AsCd₂I [P3m1]; PBE+D3(BJ) (remark: without LO-TO splitting); top zone-centre optical mode 207 cm⁻¹
MoTa₃ [P4/mmm], -0.75% biaxial strain in the (001) plane; DFT-LDA (remark: without LO-TO splitting); top zone-centre optical mode 207 cm⁻¹
Ni₁₀Si₃Zn₃ [Amm2]; MACE-MPA-0 (machine-learned potential) (remark: without LO-TO splitting); top zone-centre optical mode 387 cm⁻¹
AlGaSb₂ [R3m], +1.5% biaxial strain in the (0001) plane, other dimensions held; DFT (PBE) (remark: without LO-TO splitting); top zone-centre optical mode 300 cm⁻¹
HfO₄S₄Zr₃ [Cmmm]; MACE-MPA-0 (machine-learned potential) (remark: without LO-TO splitting); top zone-centre optical mode 620 cm⁻¹
AlAsInSb [Pmm2]; DFT-LDA (remark: without LO-TO splitting); top zone-centre optical mode 332 cm⁻¹
magnesium germanium nitride [R3̄m], +1.6% uniaxial strain along [0001]; DFT (PBE) (remark: without LO-TO splitting); top zone-centre optical mode 641 cm⁻¹
AgAl₂Co [P4/mmm], +1% uniaxial strain along [001]; r2SCAN meta-GGA (remark: without LO-TO splitting); top zone-centre optical mode 358 cm⁻¹
rutile tin(IV) oxide, +2% uniaxial strain along [001]; rigid-ion Morse (force field) (remark: without LO-TO splitting); top zone-centre optical mode 854 cm⁻¹ [experimental value: unstrained SnO2 (rutile, P42/mnm): highest zone-centre phonon = 782 cm⁻¹ (single crystal, B2g, Raman active)]
GeSi₃ [C2], -4.5% biaxial strain in the (001) plane; DFT (PBEsol) (remark: without LO-TO splitting); top zone-centre optical mode 536 cm⁻¹ [experimental value: Si0.75Ge0.25 (diamond-type random alloy, Fd-3m): highest zone-centre phonon = 502 cm⁻¹ (film, 300 K, Raman scattering)]
BeSc2P2Te [P-6m2], on the lattice of BeSc2P2Se; r2SCAN meta-GGA (remark: without LO-TO splitting); top zone-centre optical mode 980 cm⁻¹
GaIn₃P₄ [P4̄m2], -1.6% biaxial strain in the (001) plane; GFN1-xTB (tight binding) (remark: without LO-TO splitting); top zone-centre optical mode 369 cm⁻¹